DFT results

Calculations on PtSn3S6Se2 (space group Cm) (at a pressure of 1 GPa) with r²SCAN+D3(BJ) yield a calculated Eg of 0.93 eV. Calculations on CrZrHfN3 (space group I4mm) with BLYP yield a calculated Eg of 0.00 eV. Calculations on CdMgNF (space group P3m1) (+1.5% (0001) biaxial strain) with PBE+D3 yield a calculated Eg of 0.00 eV. Calculations on FeTeO4 (space group Cmmm) with DFT-r2SCAN (remark: not the ground state) yield a calculated Eg of 0.00 eV. Calculations on TiO2 (space group P4_2/nmc) (at a pressure of 6 GPa) with DFT (LDA) yield a calculated Eg of 2.34 eV. Measurements on TiO2 (phase not stated) at ambient pressure find a band gap of 3.2 eV (bulk). With DFT-r2SCAN, we obtain for ordered Hf0.5Ti0.5N (space group Pmmn) (-1.5% (001) biaxial strain) a calculated Eg of 0.00 eV. Calculations on Rh6WTa (space group P4/mmm) (in the unit cell of TaWCo6) with DFT-r2SCAN yield a calculated Eg of 0.00 eV. With HSE06@PBE, we obtain for Ge3N4 (space group I-43d) a calculated Eg of 3.33 eV. With PBEsol+D3(BJ), we obtain for AlCsBrF2 (space group Imm2) a calculated Eg of 2.84 eV. Calculations on Ga2AlPAs2 (space group Cm) (+1% biaxial strain in the (001) plane) with DFT-PBE yield a calculated Eg of 1.25 eV. With DFT (LDA), we obtain for ordered AlTe0.25Se0.25S0.5 (space group P3m1) (uniaxially strained by +3% along [11-20], zero transverse strain) a calculated Eg of 0.30 eV. Calculations on MoNb2TiN4 (space group P-3m1) (-1.5% equibiaxial strain in (0001), other strain components zero) with rev-vdW-DF2 yield a calculated Eg of 0.00 eV. Calculations on ordered W0.5Mo0.5Se2 (space group P-3m1) (+3% equibiaxial strain in (0001), other strain components zero) with HSE06@PBE yield a calculated Eg of 1.17 eV. Experimentally, W0.5Mo0.5Se2 (monolayer, P63/mmc) has an optical gap of 1.65 eV (monolayer, 12 K, photoluminescence). Calculations on ordered ZnSe0.5Te0.5 (space group P3m1) with DFT-HSE06 yield a calculated Eg of 1.25 eV. In experiments on ZnSe0.5Te0.5 (alloy, F-43m), the band gap is 2.12 eV. With B3LYP, we obtain for ordered Sc1.5Al1.5YN4 (space group Cm) a calculated Eg of 2.39 eV. Calculations on ordered Sc0.25In0.25Al0.5N (space group Pm) with GW (G0W0@PBE) yield a calculated Eg of 3.17 eV.